First-principles data

Ga2CuRh2MnTi2 (P-4m2) | HSE12+SOC | V/N: 13.4 Å^3/atom
TiTa4Hf3Si4 (Amm2), (001)-plane biaxial strain: +2%, cell clamped out of plane | r2SCAN | density of electronic states g(E) within roughly 0.4 eV on either side of the Fermi level: 0.516 states/eV per atom | E_strained − E_unstrained: 17.17 meV atom⁻¹ | half-trace of the in-plane stress tensor (compression negative): 7.823 GPa
Al6InBN8 (P3m1) | PET-OMat-S (machine-learned potential) (remark: doubtful: the cell is unstable against strain in DFT) | elastic tensor component C11: 146.3 GPa | elastic tensor component C12: 301.1 GPa | elastic tensor component C13: 95.14 GPa | elastic tensor component C33: 395.6 GPa | elastic tensor component C44: 74.06 GPa
CoCu2Pb2O2S2 (I4/mmm) | r2SCAN (remark: doubtful: the cells may be in different spin or electronic states, so their differences needn't come from the stated change) | net magnetic moment μ: 0.20 μB/atom
GaIrSrO6 (P312) | PET-OMat-S (machine-learned potential) (remark: without LO-TO splitting) | highest optical phonon frequency at Γ: 693 1/cm
mercury(II) molybdate (I41/a) | rVV10 | ΔEf: -1.58 eV per atom
SNF (P-421c) | evGW0@r²SCAN | threshold energy for strong absorption (10 per micrometer): 6.848 eV | R at 589 nm: 7.557 % | index of refraction at 589 nm: 1.758 | extinction coefficient k at 589 nm: 0.000 | index of refraction at 193 nm: 2.179 | extinction coefficient k at 193 nm: 0.001
ZnMn2TiO6 (R3), +0.75% biaxial strain in the (0001) plane | r2SCAN (remark: doubtful) | electron effective mass: 2.28 mₑ
GaInCu4Zr10 (Cmmm) | r2SCAN | calculated bandgap energy: 0.00 eV
ZrCo2SiGe (I4mm) | PBEsol | V/N: 13.6 Å^3/atom
Rh3Co4Ni (Pm), +6.75% shear strain between [100] and [010] | PBEsol | net magnetic moment μ: 1.06 μB/atom
Sc6WO12 (R-3), +2% uniaxial strain along [1-100], other dimensions held | r2SCAN | E_strained − E_unstrained: 3.391 meV atom⁻¹ | uniaxial normal stress (compression negative): 5.210 GPa
Kr (P63/mmc) | HSEsol | calculated bandgap energy: 8.60 eV [measured: Kr (solid, Fm-3m): band gap = 11.7 eV]
TiZrSSe3 (Pm), uniaxial [001] strain of +1% | HSE06 | calculated minimum direct band gap: 0.764 eV
hexagonal lithium peroxide | PBEsol | lattice parameter a: 3.125 Å | unit-cell edge length c: 7.558 Å | ρ: 2.383 g/cm³ | average nearest-neighbor distance: 1.787 Å [measured: a = 3.142, c = 7.65 Å (experimental geometry quoted from Föppl), density = 2.31 g/cm³ (hexagonal, 298 K)]
tin monoxide (Cmce), under 6 GPa pressure | HSE06+D3 | longest Sn–X distance (X = first-shell neighbor): 2.368 Å | ΔV/V: -14.14 %